vdW-DF-cx predicts that dimorphite (As4S3) in Pnma has a calculated smallest direct band-gap energy E_g,dir of 1.70 eV.
revPBE predicts that CrOCl in Pmmn (remark: it relaxed far from the starting structure) has a calculated smallest direct band-gap energy E_g,dir of 0.83 eV. In experiments on it, the band gap is 2.8 eV (bulk).
HSE06 with spin-orbit coupling gives Y3Al5O12 garnet (using the r²SCAN-relaxed structure) a calculated smallest direct band-gap energy E_g,dir of 6.24 eV. Measurements on it find an optical gap of 6.2 eV (garnet, approximate, ultraviolet absorption).
HSE06+D3 predicts that CdCl2-type NiCl2 (remark: D3 may have made this false) has a calculated smallest direct band-gap energy E_g,dir of 4.35 eV. When NiCl2 (R-3m) is measured, the band gap is 4.7 eV.
PBEsol predicts that RbPb2Cl5 in P21/c has a calculated smallest direct band-gap energy E_g,dir of 3.66 eV. Experimentally, it has a band gap of 4.83 eV (monoclinic).
G₀W₀@r2SCAN predicts that olivine Cd2GeO4 (using the r²SCAN-relaxed structure) has a calculated smallest direct band-gap energy E_g,dir of 3.25 eV.
B3LYP gives K2WO4 in C2/m a calculated smallest direct band-gap energy E_g,dir of 6.52 eV.
PBEsol gives NaSc(SeO3)2 in Pnma a calculated smallest direct band-gap energy E_g,dir of 3.88 eV. In experiments on NaSc(SeO3)2 (Pnma), the optical gap is 5.5 eV (298 K, UV-vis diffuse reflectance).
r2SCAN0 gives zircon (ZrSiO4) (using the r²SCAN-relaxed structure) a calculated smallest direct band-gap energy E_g,dir of 7.91 eV.
HSE06+D3 gives topaz-OH (Al2SiO4(OH)2) in Pnma a calculated smallest direct band-gap energy E_g,dir of 7.68 eV.
an optimally tuned hybrid with spin-orbit coupling predicts that K3Nb2AsSe11 in Cc (after r2SCAN+rVV10 structural relaxation) has a calculated smallest direct band-gap energy E_g,dir of 2.22 eV.
PBE0 predicts that RbInS2 in C2/c has a calculated smallest direct band-gap energy E_g,dir of 3.91 eV.